compound, space group, case, theory, volume [Å³ per atom], measured
1T-TaS2, -, -, LDA, 18, TaS2 (Fmm2): volume = 35.06 Å³/atom (diffraction)
Ti4InPb, #38, 1/1 superlattice, r²SCAN, 19, -
BaAt2, #164, -, HSE06+D3, 56, -
CuScS2, I-42d, -, GGA-PBEsol, 20, CuScS2 (P3m1): volume = 18.40 Å³/atom (diffraction)
wurtzite GaSb, P63mc, -, SevenNet-l3i5 (machine-learned potential), 30, -
Ti2ZnN, #63, -, GGA-PBEsol, 12, -
A15 Nb3Sn, Pm-3n, -, r2SCAN+D3(BJ)-ATM, 18, volume = 18.49 Å³/atom (diffraction)
AgAl2S3Br, Cm, -, GGA-PBEsol, 23, -